Computed values

According to GAM, hexagonal Fe3GaC2 (P6_3/mmc) has a V/N of 10 Å3/atom.
According to PBEsol, B2 VRu (Pm-3m) (at 4 GPa) has a V/N of 13 Å3/atom. Experiment gives VRu (Pm-3m) at ambient pressure a volume of 13.37 Å³/atom (diffraction).
According to PBEsol, Mg3Y4Ag (P4/mmm) has a V/N of 25 Å3/atom.
According to PET-OMAD-S (machine-learned potential), monoclinic HgSnSTe (P2/m) has a V/N of 25 Å3/atom.
According to LDA, hexagonal NbIr3 (P6_3/mmc) has a V/N of 14 Å3/atom. Measurements on NbIr3 (Pm-3m) find a volume of 14.75 Å³/atom (diffraction).
According to PBEsol, Co2B (I4/mcm) (-1% uniaxial strain along [110]) has a V/N of 8 Å3/atom. Experiment gives unstrained Co2B (I4/mcm) a volume of 8.85 Å³/atom (diffraction).
According to PET-OMat-S (machine-learned potential), trigonal BaMgAg2V2O8 (P-3) (+1.6% uniaxial strain along [0001]) has a V/N of 14 Å3/atom.
At the PET-OMat-S (machine-learned potential) level, tetragonal TaRe2Ga (P4/mmm) shows a V/N of 16 Å3/atom.
At the PBEsol level, rhombohedral Ti4Ir3 (R-3) shows a V/N of 15 Å3/atom.
At the PBEsol level, monoclinic ordered CdGa1.5Al0.5In (C2/m) shows a V/N of 20 Å3/atom.
At the r2SCAN level, tetragonal Au3BiTe4 (I4/mmm) shows a V/N of 26 Å3/atom.
According to SevenNet-0+D3(BJ) (machine-learned potential), orthorhombic Ba2HfOS3 (Immm) has a V/N of 24 Å3/atom.